Calculated properties

Sc2MgB6 [Pmma] by r²SCAN -> atomic volume 9.9 Å³ per atom
CoNi$_3$Be$_5$ intermetallic [P3m1] by r²SCAN -> atomic volume 8.6 Å³ per atom
gallium monoselenide [Pnnm] by r2SCANh -> atomic volume 26.2 Å³ per atom; vs experiment: GaSe (P63/mmc): volume 24.24 Å³/atom (diffraction)
platinum tin oxide PtSn$_2$O$_6$ [P4$_2$/mnm] by r²SCAN -> atomic volume 11.7 Å³ per atom
Al2SiO5 [Pnnm] by r²SCAN -> atomic volume 10.7 Å³ per atom; vs experiment: volume 10.70 Å³/atom (298 K, diffraction)
Mo$_3$Tc$_4$RuAl$_2$ intermetallic [P4/mmm] by PBEsol -> atomic volume 14.3 Å³ per atom
RbAuGe$_2$Cl$_6$ [Pa-3] by r²SCAN -> atomic volume 30.1 Å³ per atom
ordered BeSe$_{0.25}$S$_{0.75}$ [P-43m] by r2SCAN+rVV10 -> atomic volume 15.0 Å³ per atom
platinum iridium telluride PtIrTe$_2$ [R3m] by r2SCAN+D4 -> atomic volume 22.9 Å³ per atom
lithium silver lead telluride Li$_3$AgPb$_2$Te$_4$ [P3m1] by r2SCAN+rVV10 -> atomic volume 27.6 Å³ per atom
Si$_2$(CN$_2$)N$_2$ [Cmc2$_1$] by r2SCAN+rVV10 -> atomic volume 13.1 Å³ per atom
AlMoO3 [P63/mmc] by r2SCAN+U -> atomic volume 10.6 Å³ per atom
zinc blende carborundum by HSE06 -> atomic volume 10.3 Å³ per atom; vs experiment: volume 10.35 Å³/atom (diffraction)
Na$_2$TiTeSe$_2$ [C2/m] by r2SCAN+rVV10 -> atomic volume 24.3 Å³ per atom
ordered Sc$_{0.5}$Al$_{0.5}$N [R-3m] by r2SCAN+rVV10 -> atomic volume 9.8 Å³ per atom
BaGe$_2$Te$_3$Se$_2$ [Fd-3m] by r2SCAN+rVV10 -> atomic volume 32.4 Å³ per atom
bismuth molybdenum telluride Bi$_2$Mo$_3$Te$_3$ [C2/m] by r2SCAN+rVV10 -> atomic volume 28.7 Å³ per atom
chromium titanium tantalum oxide CrTiTaO$_6$ [P312] by r²SCAN -> atomic volume 10.4 Å³ per atom
thallium lead bismuth selenide TlPb$_2$BiSe$_4$ [R-3m] by HSE06+D3 -> atomic volume 28.4 Å³ per atom
Ta2CoNi4 [C2/m] by PBEsol -> atomic volume 12.2 Å³ per atom
PbPoO$_3$ [Cc] by r2SCAN+rVV10 -> atomic volume 16.2 Å³ per atom
Cd2AsP [P212121] by r2SCAN+rVV10 -> atomic volume 22.4 Å³ per atom
BaZnMoF7 [P21/c] by r2SCAN+U -> atomic volume 13.9 Å³ per atom
potassium bismuth titanium oxide KBiTi$_2$O$_6$ [Pma2] by MS2 -> atomic volume 12.4 Å³ per atom